Ba2ZrSnO6 in #123 by GGA-PBEsol → calculated widest gap near the Fermi level 2.252 eV, calculated gap between filled and empty levels 2.252 eV; vs lab value: BaZr0.5Sn0.5O3 (alloy, Pm-3m): band gap 4.2 eV (UV-vis diffuse reflectance at room temperature)
In4AlGaN6 in #8 by LDA → calculated widest gap near the Fermi level 0.343 eV, calculated gap between filled and empty levels 0.343 eV